Simulation summary

Within PBEsol, LaSc3 (space group #65) is found to have a formation energy of 0.06 eV per atom. Pd2Ga3 (space group #164) was studied in PBEsol (remark: without LO-TO splitting), where its highest zone-center phonon frequency equals 224 cm⁻¹. InS (space group Pnnm) was studied in PBEsol+D3, where its calculated smallest direct gap equals 1.637 eV. Experimentally, it has a smallest direct gap of 2.45 eV (single crystal, 290 K, electroreflectance). Ba2MgCdZn2Se6 (space group #12) ((010)-plane biaxial strain: +0.8%) was studied in DD-RSH-CAM, where its calculated smallest direct gap equals 3.332 eV. V5Mg (space group Cmmm) was studied in HSE06 (remark: without LO-TO splitting), where its highest zone-center phonon frequency equals 377 cm⁻¹. Within r²SCAN, Ca3LaFe4C4 (space group #107) ((100)-plane biaxial strain: -1.5%) is found to have a lattice constant c of 16.14 Å, a density of 4.632 g/cm³, a mean distance to the nearest neighbour of 2.223 Å, a shortest distance from La to its first shell of neighbours of 2.822 Å, a longest distance from La to its first shell of neighbours of 3.433 Å and a strain normal to the (100) plane of 0.180 %. Within PET-MAD-S 1.6 (machine-learned potential), Cs2PbCl4Br2 (space group #139) is found to have an elastic constant C44 of 8.46 GPa, a Poisson's ratio (Hill average) of 0.274, a longitudinal speed of sound in a polycrystal of 2.196 km/s, a transverse speed of sound in a polycrystal of 1.226 km/s and an elastic Debye temperature of 125.1 K. Fe5Ge (space group #164) was studied in HSE06, where its lowest optical phonon at the zone centre (negative if imaginary) equals 131.6 cm⁻¹. Within r2SCAN+SOC, Cu2In (space group C2/c) (+1.2% biaxial strain in the (010) plane) is found to have a density of states within about 0.2 eV of the Fermi level of 0.270 states/eV per atom, an energy relative to the unstrained cell of 2.145 meV/atom and a mean in-plane stress, positive in tension of 1.754 GPa. CGe5Si2 (space group #156) was studied in r²SCAN, where its formation energy equals 0.32 eV per atom. La2MgO2 (space group #139) was studied in PBEsol, where its density of states within about 0.2 eV of the Fermi level equals 0.795 states/eV per atom, its shear modulus (Hill average) equals 22.37 GPa, its Young's modulus (Hill average) equals 57.11 GPa, its elastic constant C11 equals 100.5 GPa, its elastic constant C12 equals 32.48 GPa and its elastic constant C13 equals 32.69 GPa. Within HSE12, LaRuCo2 (space group #12) is found to have a net magnetic moment of 1.08 μB per atom. Mg2AsN3 (space group #36) was studied in PET-OMat-S (machine-learned potential), where its bulk modulus equals 126 GPa. Within HISS+SOC, Ag2In2Te3Se (space group #5) is found to have a mean electron effective mass of 0.10 electron masses. Within HSE06, Sc2Ru3Ir (space group #166) is found to have a lowest optical phonon at the zone centre (negative if imaginary) of -35.11 cm⁻¹. ZrTiZn10 (space group #12) was studied in HSE06, where its volume equals 15.6 Å³ per atom. Within HSE06, ZrGeO4 (space group I41md) (on the lattice of ZrPbO4) is found to have a mean distance to the nearest neighbour of 2.009 Å and a mean distance from the Ge site to its 6 nearest neighbours of 2.058 Å. Within r2SCAN+rVV10, TiRhSi (space group Pnma) is found to have a calculated band gap of 0.00 eV. BaGe2F6 (space group Immm) was studied in OFR2, where its hole mass (harmonic mean over directions) equals 2.062 m_e. InSbSe2 (space group #123) was studied in MACE-MPA-0 (machine-learned potential), where its formation energy equals -0.25 eV per atom. Within PBEsol, Cd4HgSSe4 (space group R3m) (-0.8% biaxial strain in the (0001) plane) (remark: doubtful: the gap is so narrow that the bands may be crossed or inverted) is found to have a calculated smallest direct gap of 0.030 eV. Within PBEsol, NbTa2C2 (space group #166) is found to have a resistivity at 300 K of 14.5 μΩ cm. Within PBEsol+DMFT, TaMo2CrO6 (space group #146) is found to have a largest lasting moment of a d shell in the paramagnet of 2.582 μB and a largest instantaneous moment of a d shell of 2.832 μB. Within PBEsol, PtAu2Cu (space group #65) is found to have a Poisson's ratio (Hill average) of 0.391, a longitudinal speed of sound in a polycrystal of 3.834 km/s, a transverse speed of sound in a polycrystal of 1.624 km/s and an elastic Debye temperature of 220.5 K.